{"formula": "HgMn2Te3", "sg": "I-4m2", "case": "nonmagnetic calculation", "xc": "PBE", "density of states within about 0.4 eV of the Fermi level [states/eV per atom]": 1.241}
{"formula": "MoSeTe", "case": "free-standing 2D crystal, +1.5% in-plane biaxial strain", "xc": "LAK", "remark": "doubtful", "ionization potential [eV]": 5.7}
{"formula": "cubic perovskite CaCl3Cs", "case": "biaxial ε_∥ = +3%, (110) plane", "xc": "PBEsol", "lowest optical phonon at the zone centre (negative if imaginary) [cm⁻¹]": 25.84}
{"formula": "full-Heusler NbFe2Al", "sg": "Fm-3m", "case": "-0.75% biaxial strain in the (001) plane", "xc": "PET-OMat-S (machine-learned potential)", "lowest optical phonon at the zone centre (negative if imaginary) [cm⁻¹]": 230.4}
{"formula": "HfO4Sn", "sg": "Pmmn", "case": "8 GPa", "xc": "BLYP", "volume [Å³ per atom]": 12}
{"formula": "AgGaO2", "sg": "R-3m", "case": "using the AgInO2 cell parameters", "xc": "r²SCAN", "shear modulus (Hill average) [GPa]": 15.41, "Young's modulus (Hill average) [GPa]": 42.28, "elastic constant C11 [GPa]": 64.40, "elastic constant C12 [GPa]": 54.22, "elastic constant C13 [GPa]": 15.34}
{"formula": "Ni3Pd", "sg": "Pmmm", "xc": "PBEsol", "lattice constant a [Å]": 2.575, "lattice constant b [Å]": 3.488, "lattice constant c [Å]": 5.137, "density [g/cm³]": 10.17, "mean distance to the nearest neighbour [Å]": 2.457}
{"formula": "Al3InMg2O8", "sg": "Cm", "case": "biaxial ε_∥ = -2.4%, (100) plane", "xc": "PBEsol", "mean electron mass [electron masses]": 0.34}
{"formula": "AlGeHSr", "sg": "P3m1", "xc": "PBEsol", "volume [Å³ per atom]": 19}
{"formula": "As2Ga5P3", "sg": "R3m", "measured": "GaAs0.4P0.6 (alloy, F-43m): band gap = 2.1 eV (300 K)", "xc": "PBEsol", "calculated band gap [eV]": 1.1}
{"formula": "B19 TiPd", "sg": "Pmma", "case": "+1.5% uniaxial strain along [010]", "xc": "PBE", "remark": "without LO-TO splitting", "top optical phonon [cm⁻¹]": 229}
{"formula": "hexagonal LiO", "xc": "LDA", "hole mass (harmonic mean over directions) [m_e]": 2.640}
{"formula": "Cr2Te3", "sg": "P-31c", "case": "biaxial ε_∥ = +1%, (0001) plane", "xc": "PBEsol", "strain normal to the (0001) plane [%]": -0.923}
{"formula": "Mn2O9Sr4V2", "sg": "Fmmm", "xc": "PBE+U", "volume [Å³ per atom]": 15}
{"formula": "InN3SiZn", "sg": "Cc", "case": "biaxial ε_∥ = +2.4%, (001) plane", "xc": "r²SCAN", "remark": "doubtful", "hole mass (harmonic mean over directions) [m_e]": 0.908}
{"formula": "TaSi2CGe2", "sg": "P3m1", "xc": "r²SCAN", "remark": "doubtful: it includes the strain energy of another functional's geometry", "energy of formation [eV per atom]": 0.3}
{"formula": "BaSb2", "sg": "P21/m", "case": "+3% biaxial strain in the (001) plane", "xc": "LDA", "volume [Å³ per atom]": 34}
{"formula": "O2Sn", "sg": "I4/mmm", "measured": "O2Sn (P42/mnm): band gap = 3.6 eV (bulk)", "xc": "LDA", "calculated smallest direct gap [eV]": 1.684}
{"formula": "CdMg2O4Zn", "sg": "P3m1", "case": "1.5 GPa", "xc": "PBE+U", "remark": "without LO-TO splitting", "top optical phonon [cm⁻¹]": 613}
{"formula": "FeNiBAs", "sg": "Pm", "case": "at 6 GPa", "xc": "PBEsol", "net moment [μB per atom]": 0.1}
{"formula": "2H-CSi", "sg": "P63mc", "measured": "CSi (β, cubic, F-43m): formation enthalpy = -65.3 kJ/mol, or -0.338 eV/atom (298 K)", "xc": "r²SCAN", "energy of formation [eV per atom]": -0.4}
{"formula": "RuSi4W", "sg": "C2/m", "xc": "r²SCAN", "density of states within about 0.2 eV of the Fermi level [states/eV per atom]": 0.305}
{"formula": "HfNiSi4Ti2", "sg": "Pm", "xc": "LDA", "density of states within about 0.2 eV of the Fermi level [states/eV per atom]": 0.549}
{"formula": "PtAl4", "sg": "Ccce", "xc": "rVV10", "calculated band gap [eV]": 0.0}
{"formula": "CoNiRu2", "sg": "P-6m2", "case": "using the Ru2PtNi cell parameters", "xc": "PBEsol", "resistivity times mean free path, ρλ (mean over directions) [10⁻¹⁶ Ω m²]": 6.779, "resistivity times mean free path, ρλ (in the basal plane) [10⁻¹⁶ Ω m²]": 5.604, "resistivity times mean free path, ρλ (along c) [10⁻¹⁶ Ω m²]": 11.67}
{"formula": "Ag2GaInTe4", "sg": "Aem2", "xc": "SevenNet-l3i5 (machine-learned potential)", "shear modulus (Hill average) [GPa]": 10.73, "Young's modulus (Hill average) [GPa]": 29.28, "highest zone-centre vibration of the computed cell [cm⁻¹]": 203.9, "energy relative to the I-4 order [meV/atom]": 29.15, "Poisson's ratio (Hill average)": 0.364, "longitudinal speed of sound in a polycrystal [km/s]": 2.986}
{"formula": "vacancy-ordered double perovskite Cl6HfRb2", "xc": "PET-OMat-S (machine-learned potential)", "volume [Å³ per atom]": 31}
{"formula": "BaPd2Bi2", "sg": "P4/mmm", "xc": "PBEsol", "calculated band gap [eV]": 0.0}
{"formula": "FeHSe2", "sg": "Pnnm", "xc": "PBE", "remark": "doubtful", "density of states within about 0.2 eV of the Fermi level [states/eV per atom]": 0.427, "spin polarisation near the Fermi level [%]": -1.76}
{"formula": "BiNaO6Ru2", "sg": "P4/mmm", "xc": "MACE-MPA-0 (machine-learned potential)", "remark": "without LO-TO splitting", "top optical phonon [cm⁻¹]": 714}
{"formula": "GaSi", "sg": "I-4m2", "xc": "LDA", "lattice constant a [Å]": 4.921, "lattice constant c [Å]": 2.663, "density [g/cm³]": 5.038, "mean distance to the nearest neighbour [Å]": 2.549, "shortest distance from Ga to another atom [Å]": 2.549}
{"formula": "cubic perovskite CaO3Ti", "case": "1.5 GPa", "xc": "GLLB-SC", "remark": "doubtful", "hole mass (harmonic mean over directions) [m_e]": 1.501}